Calculated properties

With hybrid DFT (HSE06), we obtain for cubic Sc2O3 (space group Ia-3) a calculated least direct gap of 5.69 eV. As measured, it has a band gap of 6.0 eV (cubic).
With HSEsol, we obtain for orthorhombic InS (space group Pnnm) a calculated least direct gap of 2.48 eV, a density of 5.18 g/cm³ and an energy above competing phases of -42 meV/atom. In the lab, InS (Pnnm) shows a smallest direct gap of 2.44 eV (single crystal, 300 K, optical measurements) and a density of 5.2 g/cm³ (orthorhombic, 298 K).
Calculations on LiBiSi2O6 (space group C2/c, no. 15) with hybrid DFT (HSE06) yield a calculated least direct gap of 5.12 eV, a calculated band gap with spin-orbit coupling of 4.68 eV, a density of 5.19 g/cm³ and an energy above competing phases of 43 meV/atom.
With hybrid DFT (HSE06), we obtain for KAlSi3O8 (space group P-1, no. 2) a calculated least direct gap of 6.88 eV, a density of 2.51 g/cm³ and an energy above competing phases of -15 meV/atom. Experiment gives it a density of 2.57 g/cm³ (triclinic (amazonstone)).